| Crystal | Space group | experimental value | Functional | Result |
|---|---|---|---|---|
| BrCl | Cmcm, no. 63 | - | r²SCAN | electronic dielectric constant 5.17 |
| chalcopyrite ZnSiAs₂ | I4̄2d, no. 122 | electronic permittivity = 10.475 (along c) | r²SCAN | electronic dielectric constant 10.95 |
| Pr₄O₅Se | Cm, no. 8 | - | r²SCAN | electronic dielectric constant 4.76; wavenumber of the lowest optical phonon at the Γ point 59 cm⁻¹; maximum phonon frequency ω_max at Γ (with NAC) 545 cm⁻¹; mean polar phonon frequency 89 cm⁻¹ |
| LiGaBr₄ | Cmcm, no. 63 | - | r²SCAN | electronic dielectric constant 3.25; min. optical phonon freq. 34 cm⁻¹; maximum phonon frequency ω_max at Γ (with NAC) 314 cm⁻¹; total width of the hyperbolic bands 163 cm⁻¹ |
| KCdScTe₃ | Cmcm, no. 63 | - | r²SCAN | electronic dielectric constant 7.18; min. optical phonon freq. 34 cm⁻¹; maximum phonon frequency ω_max at Γ (with NAC) 230 cm⁻¹; highest principal index of refraction 2.88; max. principal BEC of Sc 5.03 e |
| OsSbP | Pmn21 | - | r²SCAN | electronic dielectric constant 18.23 |
| Zr(OH)₂F₂·5H₂O | P1̄, no. 2 | - | r²SCAN | electronic dielectric constant 2.39 |
| NaOCN | R3m | - | HSE06 | electronic dielectric constant 2.08; wavenumber of the lowest optical phonon at the Γ point 112 cm⁻¹; maximum phonon frequency ω_max at Γ (with NAC) 2380 cm⁻¹ |
| KWO2N | Pmc21 | - | r²SCAN | electronic dielectric constant 5.36 |
| ordered Ga₀.₅Al₀.₅As | P3m1, no. 156 | - | r²SCAN | electronic dielectric constant 9.69 |
| KAgSe | P4/nmm, no. 129 | - | r²SCAN | electronic dielectric constant 5.52 |
| Cs₂TlSb | Fm3̄m, no. 225 | - | HSE06 | electronic dielectric constant 19.99; wavenumber of the lowest optical phonon at the Γ point -39 cm⁻¹; maximum phonon frequency ω_max at Γ (with NAC) 84 cm⁻¹ |
| Na₃Ga₃S₄ | C2/m, no. 12 | - | r²SCAN | electronic dielectric constant 5.65; wavenumber of the lowest optical phonon at the Γ point -59 cm⁻¹; maximum phonon frequency ω_max at Γ (with NAC) 392 cm⁻¹ |
| CaHg2B6O12 | P-1 | - | HSE06 | electronic dielectric constant 2.73; wavenumber of the lowest optical phonon at the Γ point 44 cm⁻¹; maximum phonon frequency ω_max at Γ (with NAC) 1607 cm⁻¹ |
| hexagonal BaI₂ | - | - | r²SCAN | electronic dielectric constant 4.14 |
| LuGaF₆ | R3̄, no. 148 | - | r²SCAN | electronic dielectric constant 2.10; wavenumber of the lowest optical phonon at the Γ point 97 cm⁻¹; maximum phonon frequency ω_max at Γ (with NAC) 636 cm⁻¹ |
| Na2ZnGeS4 | Pc | - | r²SCAN | electronic dielectric constant 4.26; wavenumber of the lowest optical phonon at the Γ point 62 cm⁻¹; maximum phonon frequency ω_max at Γ (with NAC) 426 cm⁻¹; mean polar phonon frequency 193 cm⁻¹ |
| LuThO₃Br | P4/nmm, no. 129 | - | r²SCAN | electronic dielectric constant 4.29 |
| KF | Pm-3m | KF (Fm-3m): electronic permittivity = 1.85 | r²SCAN | electronic dielectric constant 2.13 |
| BiPaO₄ | I4₁/amd, no. 141 | - | r²SCAN | electronic dielectric constant 6.40; wavenumber of the lowest optical phonon at the Γ point 74 cm⁻¹; maximum phonon frequency ω_max at Γ (with NAC) 633 cm⁻¹ |
| Bi₂SnSe₄ | R3̄m, no. 166 | - | r²SCAN | electronic dielectric constant 18.95 |
| K₃GaO₃ | C2/m, no. 12 | - | r²SCAN | electronic dielectric constant 2.76; min. optical phonon freq. 65 cm⁻¹; maximum phonon frequency ω_max at Γ (with NAC) 671 cm⁻¹; frequency ω for in-phase motion of potassium and its periodic copies 145 cm⁻¹ |
| TlPdPS4 | I4/mcm | - | r²SCAN | electronic dielectric constant 5.60 |
| NaTaO₂ | R3m, no. 160 | - | r²SCAN | electronic dielectric constant 6.90; wavenumber of the lowest optical phonon at the Γ point 166 cm⁻¹; maximum phonon frequency ω_max at Γ (with NAC) 682 cm⁻¹ |
| AgBiO₂ | P2₁/m, no. 11 | - | r²SCAN | electronic dielectric constant 5.72; min. optical phonon freq. 56 cm⁻¹; maximum phonon frequency ω_max at Γ (with NAC) 625 cm⁻¹ |
| LiBF4 | I-4 | - | r²SCAN | electronic dielectric constant 1.55; wavenumber of the lowest optical phonon at the Γ point 58 cm⁻¹; maximum phonon frequency ω_max at Γ (with NAC) 1150 cm⁻¹ |
| cubic perovskite RbHgF₃ | - | - | r²SCAN | electronic dielectric constant 2.76; wavenumber of the lowest optical phonon at the Γ point 25 cm⁻¹; maximum phonon frequency ω_max at Γ (with NAC) 447 cm⁻¹ |
| Be(BF₄)F | I2₁2₁2₁, no. 24 | - | r²SCAN | electronic dielectric constant 1.67 |
| K₂Mg₂Si₂O₇ | P3̄1m, no. 162 | - | r²SCAN | electronic dielectric constant 2.80 |
| Rb₂ZrBr₂Cl₄ | I4/m, no. 87 | - | r²SCAN | electronic dielectric constant 3.07 |
| CaPbHgO₄ | P2/m, no. 10 | - | r²SCAN | electronic dielectric constant 5.67; wavenumber of the lowest optical phonon at the Γ point 50 cm⁻¹; maximum phonon frequency ω_max at Γ (with NAC) 536 cm⁻¹; mean polar phonon frequency 131 cm⁻¹ |
| wurtzite MgSe | - | MgSe (rock-salt, Fm-3m): electronic permittivity = 5.95 | r²SCAN | electronic dielectric constant 4.23; wavenumber of the lowest optical phonon at the Γ point 60 cm⁻¹; maximum phonon frequency ω_max at Γ (with NAC) 343 cm⁻¹ |